First-principles data

At the r²SCAN level, a neutral Ru vacancy in BaCuRuAs2 [I-4m2] (25-atom cell, from the pure elements) shows a formation enthalpy of 0.4 eV.
At the PBEsol level, a Ge-on-B substitution (Ge$_{B}$) (site 1 of 2) in huntite-type LaSc$_3$B$_4$O$_{12}$ (12.5% Ge doping) shows a total spin moment m$_s$ of the cell of 1 Bohr magnetons and a maximum spin magnetic moment on a single atom of 0.092 Bohr magnetons.
According to LDA, WCoMo2 [C2/m] has an electronic DOS in a window of about ±0.4 eV centered on the Fermi energy of 0.992 states/eV per atom.
According to PBEsol, neutral Hg on the Zn site (Hg$_{Zn}$) in MgHgZnTe$_3$ (magnesium mercury zinc telluride) [P3m1, #156] (24-atom host supercell) has an average outward displacement of the defect's nearest neighbors of 0.133 Å and a max. displacement of host atoms of 0.137 Å.
At the r²SCAN level, Al2PAs [P1] shows a calculated VBM–CBM gap of 1.8 eV.
At the PBE+D3(BJ) level, neutral Se on the Te site (Se$_{Te}$) (site 2 of 3) in ordered VSe$_{0.5}$Te$_{1.5}$ [P3m1, #156] (24-atom host supercell) shows an average outward displacement of the defect's nearest neighbors of -0.060 Å and a max. displacement of host atoms of 0.060 Å.
According to PET-OMAD-S (machine-learned potential), the (001) surface of AuInSn [C2/m] (17.4 Å film) has a γ$_{surf}$ of 0.3 J/m2.
At the HSE06@PBE level, AgP$_2$ (silver phosphide) [P2$_1$/c, #14] shows a calculated VBM–CBM gap of 1.3 eV.
According to PBE, a (10-10) slab of SrCu$_4$As$_2$ (strontium copper arsenide) [R-3m, #166] (film 3.6 angstroms in thickness) has a workfunction of 3.8 eV.
Experimentally, Fe (Fm-3m) has a volume of 11.58 Å³/atom (diffraction). At the r²SCAN level, Fe [Fm-3m] (remark: doubtful) shows an average volume per atom of 10 Å³ per atom.
At the SevenNet-0 (machine-learned potential) level, a (10-10) slab of CrMn$_3$Te$_4$ (chromium manganese telluride) [P-3m1, #164] (film 10.7 angstroms in thickness) (remark: not the ground state) shows a γ$_{surf}$ of 0.4 J/m2.
According to LDA, a (100) slab of Ga$_3$PBi$_2$ [Imm2, #44] (film 4.2 angstroms in thickness) has an ionization potential of 4.9 eV.
According to PBEsol, a (100) slab of GeSi$_5$ [Imm2, #44] (3.9 Å layer with hydrogen surface passivation) has an ionization potential of 5.0 eV.
At the PBEsol level, Ti substituting for Nb (site 2 of 2) in Nb3Sb [P42/mmc] (under -1.6% of biaxial strain in the (001) plane, 8.33% Ti) shows a unit cell dimension a of 5.151 Å, a unit-cell parameter c of 5.281 Å, a mean dopant–neighbour distance over the 14 closest atoms of 3.007 Å and a volumetric strain based on volume per atom of -0.277 %.
According to MACE-MPA-0 (machine-learned potential), a (110) slab of B2 NiMn (film 4.1 angstroms in thickness) has a γ$_{surf}$ of 1.5 J/m2.
According to PBEsol, a (110) slab of fluorite-type SrCl$_2$ (film 7.3 angstroms in thickness) has an electron affinity χ of 1.5 eV.
According to r²SCAN, the (100) surface of BaCdPF [P4/nmm] (13.1 Å film) has a mean nearest-neighbour (NN) spacing of 2.600 Å, a slab thickness between the outermost nuclei of 10.90 Å and a shortest interatomic distance d$_{min}$ of 2.497 Å.
At the PBEsol level, a (010) slab of Pt-Cu compound PtCu$_3$ [C2/m, #12] (film 4.1 angstroms in thickness) shows a γ$_{surf}$ of 2.1 J/m2.
At the PBEsol level, W2MoN3 [P-6m2] shows an electronic DOS in a window of about ±0.2 eV centered on the Fermi energy of 0.543 states/eV per atom, a Hill shear modulus of 167.8 GPa, an isotropic Young's modulus in the Voigt–Reuss–Hill (VRH) scheme of 439.9 GPa, a C$_{11}$ of 671.4 GPa, a C$_{12}$ of 207.1 GPa and a C$_{13}$ of 253.1 GPa.
Experimentally, BN (hexagonal (h-BN), P63/mmc) has a smallest direct gap of 6.4 eV (film, 300 K, photocurrent spectroscopy). At the non-SCC DFTB+LJ (tight binding) level, a (11-20) slab of w-BN (film 7.6 angstroms in thickness) shows a calculated smallest valence-to-conduction band gap at the same k-point of 4.786 eV.
According to PBE+D3(BJ), a sheet of TiSnS2Se2 [P2/m] (2 layers) has a cleaving energy of 0.4 J/m2.
According to MACE-MPA-0+D3(BJ) (machine-learned potential), MoCrS2Se2 [P3m1] has a bulk modulus of 49 GPa.
According to PBEsol, BaCoFeAs2 [I-4m2] has an electronic DOS in a window of about ±0.2 eV centered on the Fermi energy of 0.555 states/eV per atom.
At the PBEsol level, LiCo$_2$O$_4$ (lithium cobalt oxide) [P2/m, #10] (remark: doubtful) shows an electronic DOS in a window of about ±0.4 eV centered on the Fermi energy of 0.536 states/eV per atom and a spin polarization P close to the Fermi level of -62.46 %.
At the LDA level, a (110) slab of NaCl-type SrSe (film 19.7 angstroms in thickness) shows an ionization potential of 4.3 eV.
According to WC, a (0001) slab of phenacite-type Ge$_3$N$_4$ (film 7.7 angstroms in thickness) (remark: doubtful: it includes the strain energy of another functional's geometry) has a γ$_{surf}$ of 2.1 J/m2.
When Mo3Re (Pm-3n) is measured, a = 5.018 Å (β-W type, at 22.3 at.% Re). At the PBEsol level, A15 Mo$_3$Re shows a ρ of 12.86 g cm⁻³, a mean nearest-neighbour (NN) spacing of 2.556 Å, a unit cell dimension a of 4.966 Å and an average distance d$_{avg}$ from Mo to the 14 nearest atoms of 2.886 Å.
According to PBE, the (11-20) surface of CaGeSi [R3m] (9.8 Å film) has an electron affinity χ of 3.1 eV.
According to r2SCAN+SOC, a (11-20) slab of In$_2$CS [P3m1, #156] (film 7.6 angstroms in thickness) (remark: doubtful: it includes the strain energy of another functional's geometry) has a γ$_{surf}$ of 0.9 J/m2.
In experiments on SiO2 (amorphous), the ionisation energy is 9.4 eV. At the r²SCAN level, a (001) slab of α-cristobalite SiO$_2$ (film 21.1 angstroms in thickness) shows an ionization potential of 8.4 eV.
According to LDA, a (11-20) slab of In$_3$P$_2$As [P3m1, #156] (film 6.3 angstroms in thickness) has a mean nearest-neighbour (NN) spacing of 2.528 Å, a slab thickness between the outermost nuclei of 4.817 Å and a shortest interatomic distance d$_{min}$ of 2.494 Å.
According to GLLB-SC, a (11-20) slab of Ga$_2$CS [R3m, #160] (film 3.5 angstroms in thickness) has a calculated smallest valence-to-conduction band gap at the same k-point of 3.277 eV.